DFT results

crystal & symmetry & method & remark & atomic volume [Å3/atom] & expt. \\
\hline
WPd6Ga & P4/mmm & r2SCAN-L & - & 15 & - \\
rock-salt MgSe & Fm-3m & vdW-DF2 & - & 22 & - \\
orthorhombic K3F2Br & No. 71 & GGA-PBEsol & - & 25 & - \\
orthorhombic Al4RhNiIr & No. 38 & HSE & - & 14 & - \\
orthorhombic GaMn4Ge & No. 63 & r²SCAN & - & 16 & - \\
CoNiGe & P-62m & r²SCAN & - & 11 & - \\
tetragonal PdFeYSi2 & No. 119 & GGA-PBEsol & - & 15 & - \\
wolframite-type indium orthovanadate & No. 13 & PET-MAD-S 1.6+D3(BJ) (machine-learned potential) & - & 11 & InVO4 (Cmcm): volume 13.53 Å³/atom (diffraction) \\
monoclinic Ga2In3P3Sb2 & No. 8 & HSE & - & 27 & - \\
alpha-Ta2C & P-3m1 & HSEsol & - & 14 & volume 13.77 Å³/atom (293 K, diffraction) \\
TaGe & F-43m & GGA-PBEsol & - & 24 & - \\
monoclinic Sn4Ir4ZrHf3 & No. 6 & r²SCAN & - & 19 & - \\
tetragonal VSc2AsO8 & No. 119 & PET-MAD-S 1.6 (machine-learned potential) & - & 12 & - \\
NbV2Ga2 & C2/m & GGA-PBEsol & - & 15 & - \\
orthorhombic Mn4Sr2SiGe3 & No. 38 & SevenNet-l3i5 (machine-learned potential) & doubtful: it relaxed to a cell whose proportions differ from the given one's by over 8% & 19 & - \\
tetragonal Ir2Mo & No. 141 & r²SCAN & - & 15 & - \\